First-principles data

Ti3CN2 [P21/m, monoclinic], point defect Cl_{C}, on 1 of 4 sublattice sites
functional: r²SCAN
substitution energy E_sub: 2.1 eV

(001)-oriented wolframite-type iron orthovanadate surface [P2/c, monoclinic], 7.1-Å-thick slab
functional: GGA-PBEsol
remark: not the ground state
ionization potential: 6.0 eV

ditantalum pentoxide (Ta2O5) [Cmmm, orthorhombic], point defect C_{O} (site 1 of 3), on 1 of 20 sublattice sites
functional: r²SCAN
remark: doubtful
highest spin moment of any atom: 1.086 μ_B

(100)-oriented Ba3Al2Ge2 surface [Immm, orthorhombic], 10.8-Å-thick slab
functional: BEEF-vdW
density of states within about 0.2 eV of the Fermi energy: 0.984 states/eV per atom

Ru5Al6 [C2/m, monoclinic], point defect Zn_{Al} (13-fold site), on 1 of 18 sublattice sites
functional: r²SCAN
substitution energy E_sub: 1.5 eV

MgNiSi [P4/nmm, tetragonal], point defect Au_{Ni}, on 1 of 8 sublattice sites
functional: DFT-LDA
remark: doubtful: it includes the strain energy of another functional's geometry
substitution energy E_sub: 1.0 eV

chalcostibite CuSbS2 [Pnma], Ru substituting for Sb, 1 in 8
functional: HSE
theoretical largest E_g near the Fermi energy: 0.789 eV
theoretical energy of the lowest unoccupied state relative to the highest occupied state: 0.000 eV
measured: CuSbS2 (Pnma): band gap = 1.5 eV (direct, p-type)

Cr3HfTi2N6 [P3m1, trigonal], point defect V_{N}^0 (site 4 of 6), supercell size: 48 atoms
functional: HSE
density of states within about 0.4 eV of the Fermi energy: 0.213 states/eV per atom
spin polarisation of the electronic states near the Fermi level: -10.02 %
net magnetic moment of the simulation cell (spin only): 31.78 μ_B
highest spin moment of any atom: 2.832 μ_B

(11-20)-oriented MgCd2HgTe4 surface [R3m, rhombohedral], 9.2-Å-thick slab
functional: HSE
ionization potential: 5.8 eV

Ni4AgIn [F-43m, cubic]
functional: HSE
remark: not the ground state; doubtful
density of states within about 0.4 eV of the Fermi energy: 0.627 states/eV per atom

(11-20)-oriented TiMo3Ga2C2 surface [P3m1, trigonal], 4.5-Å-thick slab
functional: r2SCAN+D3(BJ)-ATM
workfunction: 3.9 eV

D019 Ti3In, point defect Zr_{Ti}, on 1 of 18 sublattice sites
functional: r²SCAN
a-axis length: 5.928 Å
c lattice constant: 4.800 Å
average distance from the dopant site to its 12 nearest neighbors: 2.989 Å
relative change in volume per atom: 1.405 %

Ta2NbW5 [P-4m2, tetragonal], point defect Ti_{Nb}, on 1 of 4 sublattice sites
functional: BEEF-vdW
density of states within about 0.4 eV of the Fermi energy: 0.627 states/eV per atom

Ir2Rh3 [P-1]
functional: HSE
density of states within about 0.4 eV of the Fermi energy: 0.849 states/eV per atom

In4Sb3Se [I-42m, tetragonal], point defect Ge_{Sb} (site 2 of 2), on 1 of 12 sublattice sites
functional: r2SCAN+rVV10+SOC
density of states within about 0.4 eV of the Fermi energy: 0.259 states/eV per atom

In2VO5 [Cmcm, orthorhombic]
functional: HSE
theoretical E_gap: 2.5 eV

Pd4Cu3In2 [C2/m], (001) surface, 15.9 Å film
functional: r2SCAN+SOC
density of states within about 0.2 eV of the Fermi energy: 0.318 states/eV per atom

Ba4Ag2N [P21/m, monoclinic]
functional: optB88-vdW
theoretical E_gap: 0.0 eV

MnFe2Ni4Ga [Amm2, orthorhombic]
functional: GGA-PBEsol
bulk modulus B: 174 GPa

HgZn4STe4 [Imm2]
functional: MACE-MPA-0 (machine-learned potential)
formation enthalpy: -0.5 eV atom⁻¹

(010)-oriented Hf3WC4 surface [C2/m, monoclinic], 4.8-Å-thick slab
functional: r2SCAN+SOC
theoretical E_gap: 0.0 eV

GeBi2Te4 [I-4m2, tetragonal]
functional: r²SCAN
formation enthalpy: -0.1 eV atom⁻¹
measured: GeBi2Te4 (alloy, R-3m): formation enthalpy = -114 kJ/mol (quantitative DTA)

CaMgAsO4F [C2/c, monoclinic], point defect P_{As}, on 1 of 4 sublattice sites
functional: HSE
theoretical largest E_g near the Fermi energy: 6.475 eV
theoretical energy of the lowest unoccupied state relative to the highest occupied state: 6.475 eV

(11-20)-oriented Be2Zn3Se5 surface [R3m, rhombohedral], 7.7-Å-thick slab
functional: DFT-LDA
theoretical E_gap: 2.2 eV